SnZnSi$_{2}$O$_{6}$ (space group C2/c, no. 15), (001) surface plane, slab thickness = 7.7 Å by PBEsol -> computed E$_{g}$ (direct) 2.853 eV
TaMoSe4 (space group Pmmn), sheet, 1 layer by PBE+D3(BJ) -> vacuum work function 5.37 eV
IrWO$_{5}$ (space group Amm2, no. 38), (010) surface plane, slab thickness = 3.9 Å by PBEsol -> E$_{surf}$ 0.58 J m⁻²
TaNbWS6 (space group Cm) by PBE+D3(BJ) -> E$_{form}$ -1.11 eV atom⁻¹
ordered TaW$_{0.5}$Mo$_{0.5}$Se$_{4}$ (space group Pmm2, no. 25) by PBE+D3(BJ) (remark: doubtful: the average over energy may be far from the value at the Fermi level itself, and can even change the other way) -> density of states within about 0.4 eV of the Fermi energy 0.469 states/eV per atom
PdNiGeSi (space group Pmn2$_{1}$, no. 31) by SevenNet-l3i5 (machine-learned potential) -> E$_{form}$ -0.42 eV atom⁻¹
tungsten(IV) sulfide (space group P6$_{3}$/mmc, no. 194), 2D sheet, 2 ML by PBE0@PBE -> VBM depth below vacuum 5.86 eV; vs lab value: WS2 (R3m): ionisation energy 5.74 eV (film, 1 layer)
MgMn$_{3}$Te$_{4}$ (space group P$\bar{4}$m2, no. 115), V$_{\mathrm{Mn}}^{0}$ center (site 1 of 2), 32-atom cell, chemical potentials of the pure elements by PBEsol -> defect formation energy 1.13 eV
In2CuIrSn2 (space group R-3m), (11-20) surface, 4.5 Å film by LDA -> average nearest-neighbor distance 2.653 angstrom, slab thickness d between the centres of the outermost atoms 2.291 angstrom, shortest interatomic distance d$_{min}$ 2.609 angstrom
cupric selenide (space group P4/nmm, no. 129), 2D sheet, 2 ML by PBE+D3(BJ) -> average nearest-neighbor distance 2.426 angstrom, geometric thickness (center to center of the outermost atoms) 8.548 angstrom, average layer-to-layer distance 5.362 angstrom
MnP-type NiSi (space group Pnma), (001) surface, 8.4 Å film by PBE -> density of states within about 0.2 eV of the Fermi energy 0.524 states/eV per atom
ordered In$_{0.5}$Al$_{0.5}$Sb (space group P3m1, no. 156), (11$\bar{2}$0) surface plane, slab thickness = 4.5 Å by WC -> computed band gap 1.47 eV
Pb4HfZrTi2O12 (space group I4mm) by SevenNet-l3i5 (machine-learned potential) -> volume per atom 14.1 Å3/atom
cubic nickel diphosphide (space group Pa$\bar{3}$, no. 205), (001) surface plane, slab thickness = 10.8 Å by WC -> vacuum work function 4.85 eV
ordered Ge$_{0.5}$Si$_{0.5}$O$_{2}$ (space group C2, no. 5), P$_{\mathrm{O}}$ center (site 2 of 5), 1 in every 24 substituted by PBE -> total magnetization of the cell 1.001 Bohr magnetons, largest atomic spin magnetic moment 0.384 Bohr magnetons
ordered Hf$_{0.5}$Ti$_{0.5}$O$_{2}$ (space group C2/m, no. 12), V$_{\mathrm{O}}^{0}$ center (site 2 of 4), 36-atom cell, chemical potentials of the pure elements by LDA (remark: doubtful: it includes the strain energy of another functional's geometry) -> defect formation energy 6.35 eV
AlB$_{5}$N$_{6}$ (space group Cm, no. 8) by HSE06@PBE -> computed band gap 3.97 eV
InGaAlAs$_{3}$ (space group P3m1, no. 156), (11$\bar{2}$0) surface plane, slab thickness = 6.2 Å by revTPSS -> E$_{vac}$ − E$_{CBM}$ 4.80 eV
ordered In$_{0.4}$Al$_{0.6}$P$_{0.8}$As$_{0.2}$ (space group R3m, no. 160) by PET-OMat-S+D3(BJ) (machine-learned potential) -> lowest zone-center optical phonon frequency (negative if imaginary) 41.11 cm^-1
MoN (space group I4/mmm), (110) surface, 4.0 Å film by PBE -> density of states within about 0.2 eV of the Fermi energy 0.406 states/eV per atom
ordered CdSe$_{0.2}$Te$_{0.8}$ (space group R3m, no. 160), Bi$_{\mathrm{Te}}$ center (site 1 of 4), 1 in every 16 substituted by PBE -> substitutional energy 1.78 eV
ordered Ge$_{0.375}$Si$_{0.625}$ (space group R3m, no. 160), Bi$_{\mathrm{Ge}}$ center (site 2 of 3), 1 in every 12 substituted by WC (remark: doubtful: it includes the strain energy of another functional's geometry) -> substitutional energy 1.50 eV
Ga3AlAs4 (space group Cm), neutral Ga vacancy (site 1 of 3), 32-atom cell, from the pure elements by PBE+D3(BJ) (remark: doubtful: it includes the strain energy of another functional's geometry) -> defect formation energy 3.44 eV
AuCu$_{2}$Sn (space group Cmcm, no. 63) by PBE -> density of states within about 0.2 eV of the Fermi energy 0.274 states/eV per atom
plumbous bromide (space group R$\bar{3}$m, no. 166), 2D sheet, 3 ML by rev-vdW-DF2 -> VBM depth below vacuum 7.06 eV
rock-salt TaC (space group Fm-3m), (001) surface, 11.2 Å film by PBE -> E$_{surf}$ 1.57 J m⁻²; vs lab value: TaC (phase not stated): mean surface energy 1.29 J/m² (1373 K)
magnesium orthostannate (space group Pbam, no. 55), (100) surface plane, slab thickness = 7.8 Å by PBE+D3 -> E$_{vac}$ − E$_{CBM}$ 4.85 eV
ordered Ga$_{0.8}$Al$_{0.2}$Sb (space group Imm2, no. 44), (100) surface plane, slab thickness = 8.7 Å by PBEsol+D3 -> E$_{vac}$ − E$_{CBM}$ 3.99 eV
elemental tantalum, (001) thin film, ca. 10 Å thick, outermost tantalum exchanged for titanium by PBE -> average nearest-neighbor distance 2.811 angstrom, geometric thickness (center to center of the outermost atoms) 7.976 angstrom, nearest-neighbor distance between a substituted site and the rest of the film 2.784 angstrom
ordered Mg$_{0.25}$Zn$_{0.75}$O (space group P3m1, no. 156), Zn$_{\mathrm{Mg}}^{0}$ center, 32 atoms per supercell by r²SCAN -> computed maximum gap around the Fermi energy 1.596 eV, computed energy separation between the highest filled and lowest empty states 1.596 eV; vs lab value: Mg0.25Zn0.75O (alloy, P63mc): band gap 3.83 eV (film, optical absorption)
Mn3Sn (space group P63/mmc), (0001) surface, 4.3 Å film by LDA -> density of states within about 0.2 eV of the Fermi energy 1.331 states/eV per atom, spin polarization near the Fermi level -40.48 %, largest atomic spin magnetic moment 3.300 Bohr magnetons
CsCl-type CsBr (space group Pm-3m), (110) surface, 15.0 Å film by PBEsol -> E$_{surf}$ 0.15 J m⁻²